Computed values

At the r²SCAN+D3(BJ) level, C1 Se1 Sn1 Zn1 (I2₁2₁2₁) (remark: doubtful: the gap is so narrow that the bands may be inverted) shows an electron effective mass m* of 0.29 m_e.
According to PET-OMat-S (machine-learned potential), hafnium(IV) carbide (Fm3̄m) (at the lattice parameters of TaC) has a G_VRH of 232.1 GPa, an isotropic Young's modulus in the Voigt–Reuss–Hill (VRH) scheme of 575.9 GPa, a C11 of 796.8 GPa, a C12 of 156.1 GPa, a C44 of 186.7 GPa and a Poisson's ratio (Voigt–Reuss–Hill average) of 0.240. Measurements on unstrained HfC (B1 NaCl, Fm-3m) find a C12 of 114 GPa (298 K) and a C44 of 180 GPa (298 K). Measurements on unstrained HfC (Fm-3m) find a Young's modulus of 421 GPa (298 K), a C11 of 500 GPa and a Poisson's ratio of 0.17 (298 K, approximate value). Measurements on unstrained HfC (rock salt, Fm-3m) find a shear modulus of 179 GPa.
At the r²SCAN level, cadmium(II) telluride shows a volume per atom of 34.9 Å³/atom. As measured, it has a volume of 34.01 Å³/atom (diffraction).
At the MACE-MPA-0 (machine-learned potential) level, antiperovskite Sr₃SnO (Pm3̄m) shows a K0 of 46 GPa.
According to PBE0@PBE, O2 Sn1 Zn1 (R3̄m) has a computed lowest direct bandgap of 1.934 eV.
At the GGA-PBE level, Ba2 Sb2 Zn1 (Ibam) ((001) plane strained biaxially by -1%) shows a volume per atom of 35.5 Å³/atom. Measurements on unstrained Ba2 Sb2 Zn1 (Ibam) find a volume of 35.37 Å³/atom (200 K, diffraction).
According to GLLB-SC, Mo4 S6 Se1 Te1 (Pm) (under 2 GPa pressure) (remark: doubtful) has an electron effective mass m* of 0.69 m_e.
According to GGA-PBE, Al4As2NSb (Pm) has an enthalpy of formation of -0.37 eV per atom.